We ran PBE on orthorhombic TiVSi4 (Amm2, orthorhombic) (uniaxial strain ∥ [001]: +1.5%) and found that its cell volume per atom is 14 Å³/atom.
When hexagonal Li2AuAgSn2 (P-6m2, hexagonal) (-2% equibiaxial strain in (0001)) is calculated with PBE, the density of electronic states g(E) within roughly 0.2 eV on either side of the Fermi level is 0.252 states/eV per atom.
When B2 ZrRu (Pm-3m) (-1.2% biaxial strain in the (001) plane) is calculated with PET-OMAD-S (machine-learned potential) (remark: without LO-TO splitting), the highest Γ-point phonon frequency is 188 1/cm.
When a sheet of BiSbSe2Te (-2% biaxial strain in its plane) is calculated with r2SCAN, the CBM depth below vacuum is 4.4 eV.
We ran r2SCAN on hexagonal ReMoO6 (P6/mmm, hexagonal) (remark: doubtful) and found that its energy relative to the ordered Cmmm structure is 10.45 meV per atom.
When rhombohedral ordered In0.5Ga0.5AlO3 (R3, rhombohedral) (uniaxial strain ∥ [11-20]: +3%) is calculated with PBEsol (remark: doubtful), the directional harmonic mean hole mass ⟨1/mh*⟩⁻¹ is 1.624 mₑ.
When rock salt cadmium(II) sulfide (Fm-3m, cubic) (+3% equibiaxial strain in (001)) is calculated with MACE-MPA-0 (machine-learned potential), the softest optical mode frequency at q = 0 (negative if unstable) is 26.21 1/cm.
When tetragonal K2AuInI6 (P4/mmm, tetragonal) is calculated with PBE, the cell volume per atom is 42 Å³/atom.
We ran LDA on cubic lanthanum hexaboride (Pm-3m, cubic) (remark: without LO-TO splitting) and found that its highest Γ-point phonon frequency is 1292 1/cm. As measured, LaB6 (Pm-3m) has a highest zone-centre phonon of 1234 cm⁻¹ (powder, Raman scattering).
We ran r2SCAN on tetragonal EuCo2As2 (I4/mmm, tetragonal) (remark: doubtful) and found that its density of electronic states g(E) within roughly 0.2 eV on either side of the Fermi level is 0.802 states/eV per atom and its spin polarization around the Fermi energy is 42.96 %.
When PdNi2 (P-3m1) is calculated with PBEsol, the C13 is 134.3 GPa, the C33 is 368.0 GPa, the C44 is 82.05 GPa, the ν (Hill average) is 0.317, the aggregate compressional wave velocity VP is 5.651 km/s and the transverse elastic wave velocity in the polycrystal is 2.924 km/s.
When rock salt rubidium bromide (Fm-3m, cubic) is calculated with PBE+SOC, the directional harmonic mean hole mass ⟨1/mh*⟩⁻¹ is 1.466 mₑ.
When monoclinic tantalum oxide tribromide (C2/m, monoclinic) is calculated with r2SCAN+D3(BJ), the ΔEf is -1.8 eV per atom.
We ran PET-OMAD-S+D3(BJ) (machine-learned potential) on rhombohedral Hg7S4Se3 (R3m, rhombohedral) and found that its bulk modulus B0 is 59 GPa.
We ran PBEsol on hexagonal Li2Ag (P6/mmm, hexagonal) and found that its C13 is 18.67 GPa, its C33 is 113.9 GPa, its C44 is 9.42 GPa, its Drude plasma energy ħω_p averaged over directions is 6.528 eV, its intraband plasma frequency ωp (E ∥ ab) is 6.395 eV and its ωp ∥ c is 6.785 eV.
When Co2NiCu2 (P3m1) (+1.5% uniaxial strain along [0001]) is calculated with EAM (force field), the cell volume per atom is 12 Å³/atom.
When orthorhombic KLaTi2O6 (Amm2, orthorhombic) (uniaxial strain ∥ [100]: +1%) is calculated with PBEsol (remark: doubtful), the electron band mass is 0.60 mₑ.
We ran PBE on monoclinic ordered Sn0.25Si0.25Ge0.5 (Pm, monoclinic) (+1.5% equibiaxial strain in (100)) and found that its cell volume per atom is 26 Å³/atom.
We ran vdW-DF-C09 on CdI2-type platinum(IV) selenide (-1.2% equibiaxial strain in (0001)) and found that its softest optical mode frequency at q = 0 (negative if unstable) is 166.5 1/cm.
When rhombohedral Tl4AsF (R-3m, rhombohedral) (uniaxial strain ∥ [11-20]: +2%) is calculated with SevenNet-0 (machine-learned potential), the total energy per atom referenced to zero strain is -0.792 meV per atom and the applied uniaxial stress (σ > 0 for tension) is -0.236 GPa.
When monoclinic ordered InSbSe0.5Te2.5 (Cm, monoclinic) is calculated with PBE+D3(BJ), the ΔEf is -0.1 eV per atom.
When SiGe (I-4m2) is calculated with GFN1-xTB (tight binding), the cell volume per atom is 18 Å³/atom.
We ran Stillinger-Weber (force field) on trigonal ordered Cd0.5Zn0.5S0.5Se0.5 (P3m1, trigonal) (-1% equibiaxial strain in (0001)) (remark: without LO-TO splitting) and found that its highest Γ-point phonon frequency is 431 1/cm.
We ran r2SCAN on monoclinic Ge2As2S2Te3 (Cm, monoclinic) (remark: doubtful: the gap is so narrow that the bands may be inverted) and found that its directional harmonic mean hole mass ⟨1/mh*⟩⁻¹ is 0.196 mₑ.